DFT results

formula	symmetry	case	experiment	method	remark	result
Ti<sub>4</sub>V<sub>2</sub>Ge<sub>5</sub>	Ibam, No. 72	-	-	PET-OMat-S (machine-learned potential)	without LO-TO splitting	highest phonon wavenumber at q = 0 (without LO–TO splitting) 343 cm-1
half-Heusler ErNiSb	F-43m, No. 216	biaxial ε<sub>∥</sub> = +1%, (110) plane	unstrained ErNiSb (F-43m): volume 20.55 Å³/atom (diffraction)	GGA-PBEsol	-	volume per atom 20.6 Å³ per atom
HfTa<sub>2</sub>C	Cmmm, No. 65	Cmmm-ordered, unlike-pair fraction 44%	-	SevenNet-l3i5 (machine-learned potential)	-	E<sub>f</sub> -0.27 eV/atom
Ba<sub>2</sub>ZrGeO<sub>6</sub>	P4/mmm, No. 123	-	-	r²SCAN	-	computed smallest valence-to-conduction band gap at the same k-point 3.771 eV
Hf<sub>2</sub>MoPb	P4/mmm, No. 123	-	-	WC	-	computed E<sub>gap</sub> 0.00 eV
Ga<sub>6</sub>N<sub>3</sub>As<sub>2</sub>Sb	Cm, No. 8	-	-	GGA-PBEsol	-	E<sub>f</sub> -0.14 eV/atom
MgIrZn<sub>2</sub>O<sub>6</sub>	R3, No. 146	-	-	MACE-MPA-0 (machine-learned potential)	-	G<sub>H</sub> 45.69 GPa; E<sub>VRH</sub> 123.4 GPa; single-crystal elastic constant C11 221.3 GPa; single-crystal elastic constant C12 125.2 GPa; single-crystal elastic constant C13 98.38 GPa; single-crystal elastic constant C33 171.5 GPa
K<sub>4</sub>Sn<sub>4</sub>As<sub>2</sub>BiSb	I4mm, No. 107	-	-	r²SCAN+SOC	-	E<sub>f</sub> -0.25 eV/atom
P2S3	Pnma	-	-	rev-vdW-DF2	-	computed E<sub>gap</sub> 0.76 eV
Na<sub>2</sub>MoF<sub>6</sub>	P-31m, No. 162	biaxial ε<sub>∥</sub> = +0.75%, (10-10) plane	-	r²SCAN	-	computed E<sub>gap</sub> 0.56 eV
YZnSn	P6<sub>3</sub>/mmc, No. 194	-	-	TM	doubtful: it includes the strain energy of another functional's geometry	E<sub>f</sub> -0.68 eV/atom
Cu<sub>4</sub>CoAl<sub>5</sub>	P4/mmm, No. 123	-	-	GGA-PBEsol	-	volume per atom 12.6 Å³ per atom
SrPtBr6	R-3	-	-	HSE	-	E<sub>f</sub> -1.09 eV/atom
KVF<sub>2</sub>Cl<sub>2</sub>	P4/mmm, No. 123	-	-	HSE	-	largest on-site spin moment 1.862 μ_B
HgPb2ZnSeTe3	Pmm2	-	-	B1WC	-	computed smallest valence-to-conduction band gap at the same k-point 1.003 eV
Hg6TeS3Se2	-	sheet, +1.6% biaxial strain in its plane	-	HSE06@PBE	-	computed E<sub>gap</sub> 1.03 eV
Sc<sub>4</sub>SbTe<sub>4</sub>	C2/m, No. 12	-	-	HISS	-	volume per atom 27.7 Å³ per atom
Li<sub>2</sub>CdSiS<sub>2</sub>Se<sub>2</sub>	Cc, No. 9	biaxial ε<sub>∥</sub> = +0.75%, (001) plane	-	HSE12	-	computed E<sub>gap</sub> 3.32 eV
Rh<sub>2</sub>NiCuAl<sub>4</sub>	Amm2, No. 38	at a pressure of 5 GPa	-	HSE	-	volume per atom 12.5 Å³ per atom
Ti₆IrBi	#200	-	-	GGA-PBEsol	-	lowest Γ-point phonon frequency excluding acoustic modes (imaginary reported as negative) 95.60 cm-1
NbCoSi	Imma, No. 74	-	-	r²SCAN	-	volume per atom 12.8 Å³ per atom
IrGe	Pnma	-	formation enthalpy -66.21 kJ/mol (direct synthesis calorimetry)	LDA	-	E<sub>f</sub> -0.33 eV/atom
HfS3	Cmcm	-	HfS3 (monoclinic ZrSe3-type, P21/m): smallest direct gap 2.3 eV (nanostructure, UV-vis-NIR absorption)	rev-vdW-DF2	-	computed smallest valence-to-conduction band gap at the same k-point 0.896 eV
Na<sub>2</sub>PbBr<sub>4</sub>	C2/m, No. 12	-	-	r²SCAN	-	volume per atom 31.9 Å³ per atom
Ta<sub>2</sub>Nb<sub>3</sub>Te<sub>4</sub>	Cm, No. 8	-	-	optB88-vdW	-	N(E) within ~0.2 eV of E<sub>F</sub> 0.583 states/eV per atom
Cd<sub>2</sub>Be<sub>3</sub>S<sub>3</sub>Se<sub>2</sub>	Imm2, No. 44	-	-	HSE	-	computed smallest valence-to-conduction band gap at the same k-point 2.782 eV
ZrGa<sub>12</sub>	Fm-3m, No. 225	-	-	r²SCAN	-	N(E) within ~0.4 eV of E<sub>F</sub> 0.410 states/eV per atom
Mg<sub>3</sub>ZnO<sub>4</sub>	Cmmm, No. 65	-	-	HSE	-	average electron effective mass 0.32 m0
WRu<sub>3</sub>	Imm2, No. 44	uniaxial [001] strain of -4.5%	-	PET-OMAD-S (machine-learned potential)	-	strain-induced change in total energy 35.85 meV/atom; σ<sub>uniaxial</sub> (tensile > 0) -19.17 GPa
Cs<sub>2</sub>CaMn<sub>2</sub>Te<sub>4</sub>	C2/m, No. 12	biaxial ε<sub>∥</sub> = +0.8%, (010) plane	-	r²SCAN	-	first-shell Te bond distance (max.) 2.796 angstrom; lattice strain perpendicular to the (010) planes -0.480 %
Hf8V	I4/mmm	on the lattice of Nb8V	-	r²SCAN	-	N(E) within ~0.2 eV of E<sub>F</sub> 1.333 states/eV per atom
CsCrAs<sub>2</sub>S<sub>7</sub>	C2, No. 5	-	-	HISS	not the ground state	computed E<sub>gap</sub> 3.11 eV